First-principles data

crystal; symmetry; case; expt.; method; remark; calculated VBM–CBM gap [eV]
PdIn2F5; P4/mmm, No. 123; +2% isotropic strain within the (001) plane; -; LAK; -; 0.00
Ag9Cu; C2/m, No. 12; uniaxial strain ∥ [001]: +1%; -; r²SCAN; -; 0.00
C18H8N4Te2; C2/m, No. 12; +1% isotropic strain within the (001) plane; -; HISS; -; 0.00
PbHfS3; R3c, No. 161; biaxially strained by -2.4% in the (0001) plane, cell otherwise fixed; -; HSE; -; 1.71
HfZrSnSe6; P312, No. 149; -; -; vdW-DF-cx; -; 0.00
Cr2B3; Cmcm, No. 63; uniaxial strain ∥ [010]: +1%; -; BEEF-vdW; -; 0.00
C28H26Ge2; P-1; -; -; HSE06+D3; doubtful: the k-points may have missed a band edge, or a crossing of bands; 1.60
Hf3Ti2In3; Immm; +1.2% shear strain between [001] and [100]; -; HSEsol+SOC; -; 0.00
Sr2Ag2PSb; P-6m2; at 1 GPa; -; HSE; doubtful; 0.35
Fe4Co4PtNi; Amm2, No. 38; under uniaxial strain of -4.5% in the [001] direction, other dimensions fixed; -; r²SCAN; -; 0.00
C6H8FNTe2; P41, No. 76; -; -; DFT-LDA; -; 1.60
TiAgSi2; P4/nmm; -; -; HSE; -; 0.00
Na3Ba3As2Bi; P-62m, No. 189; external pressure of 4.5 GPa; -; HSE; -; 1.33
BaCuPS4; I-4, No. 82; -; -; Hartree-Fock; -; 10.27
Cr2NiAg; P4/mmm; on the lattice of Cr2NiCu; -; HSE; -; 0.00
TiPt9Cu2; I4/mmm; I4/mmm order with 56% unlike pairs; -; GGA-PBEsol; -; 0.00
Sr2UPbO6; Fm-3m, No. 225; -; -; EV93; -; 0.90
C14H24Sn2; C2/m, No. 12; at the lattice parameters of C14H24Ge2; -; HSE06+D3; -; 5.57
C4H12I4N2; P-1; at 6 GPa; -; mTASK; -; 2.44
VGaF3; Pm-3m, No. 221; -1% isotropic strain within the (001) plane; -; r²SCAN; -; 0.30
C8H6O4; P-1, No. 2; -; -; HSE06+D3(BJ); -; 3.72
COS; R3m; at 6 GPa; -; DD-r²SCANH; -; 6.70
rhombohedral double perovskite Ba2BiTaO6; -; -; Ba2BiTaO6 (R-3): band gap = 3.2 eV (film, 40 nm, optical absorption); WC; doubtful: the cell's symmetry or starting geometry may have kept it from a lower structure; 2.44
BaMoSe3; P63/mmc, No. 194; -; -; GGA-PBEsol; -; 0.00